Computed values

Formula; Space group; Case; Theory; Remark; Theoretical bandgap energy [eV]; observed
BaNbP2O8; C2/m; uniaxial strain ∥ [100]: +1.5%; HSE06; doubtful: a missing or small moment may come from starting with too little spin, or none; 0.00; -
AgSbSe; C2/m; on the lattice of AgSbTe; WC; -; 0.00; -
BiS2 (bismuth sulfide); C2/m; -; HSE06+D3(BJ); -; 1.63; band gap = 1.1 eV (monoclinic high-pressure phase, powder, UV-Vis-NIR spectroscopy)
PbMg5Se6; C2/m; -; HSE06; -; 2.30; -